Simulation summary

ordered Al$_{0.25}$Ga$_{0.75}$N (P3m1), uniaxially strained by -2.25% along [11$\bar{2}$0]
functional: AM05
volume: 11.1 Å³/atom

Zn$_3$P$_2$O$_8$ (C2/c), uniaxially strained by +1.2% along [001]
functional: PBE
volume: 13.8 Å³/atom
measured: unstrained Zn3P2O8 (C2/c): volume 12.80 Å³/atom (diffraction)

ilmenite-type LiNbO$_3$, pressurized to 12 GPa
functional: AM05
volume: 10.1 Å³/atom
measured: LiNbO3 (R-3) at ambient pressure: volume 11.26 Å³/atom (diffraction)

indium hydride (InH$_3$) (Pm$\bar{3}$m)
functional: PBE
volume: 14.4 Å³/atom

ordered Sn$_{0.5}$Si$_{1.5}$GeC (Pm)
functional: GFN1-xTB (tight binding)
remark: doubtful: it relaxed to a cell whose proportions differ from the given one's by over 8%
volume: 15.9 Å³/atom

ordered Cd$_{0.5}$Hg$_{0.5}$S$_{0.5}$Te$_{0.5}$ (Pmm2), biaxial ε$_∥$ = -0.5%, (001) plane
functional: PET-MAD-S 1.6 (machine-learned potential)
volume: 30.1 Å³/atom

Zr4Al3 (P6/mmm), +1.2% biaxial strain in the (0001) plane
functional: PBEsol
volume: 19.7 Å³/atom

Ti$_2$NbS$_2$Se$_4$ (P3m1)
functional: rev-vdW-DF2
volume: 20.7 Å³/atom

cesium yttrium silver chloride (Cs$_2$YAgCl$_6$) (I4/mmm)
functional: PET-OMat-S+D3(BJ) (machine-learned potential)
volume: 30.5 Å³/atom

calcium zinc germanide (Ca$_2$ZnGe) (Fmmm)
functional: PBE
volume: 23.8 Å³/atom

ordered MoS$_{0.5}$SeTe$_{0.5}$ (P2$_1$/m), biaxial ε$_∥$ = -1.2%, (001) plane
functional: r²SCAN+D3(BJ)
volume: 21.2 Å³/atom

ordered YSc$_{0.5}$In$_{0.5}$N$_2$ (I4/mmm), biaxial ε$_∥$ = -1%, (110) plane
functional: PET-OMAD-S+D3(BJ) (machine-learned potential)
volume: 12.7 Å³/atom

copper bismuth telluride (CuBiTe$_2$) (R3m), pressurized to 4 GPa
functional: CHGNet 0.3.0 (machine-learned potential)
volume: 27.7 Å³/atom

ordered Ge$_{0.25}$Si$_{0.75}$C (P3m1), biaxial ε$_∥$ = +0.75%, (0001) plane
functional: PET-MAD-S 1.6 (machine-learned potential)
volume: 10.9 Å³/atom

Si$_5$C$_3$Ge$_2$ (Imm2), pressurized to 1.5 GPa
functional: LDA
volume: 14.0 Å³/atom

Zr2AgC (P63/mmc), +1% biaxial strain in the (0001) plane
functional: PET-OMat-S (machine-learned potential)
volume: 17.6 Å³/atom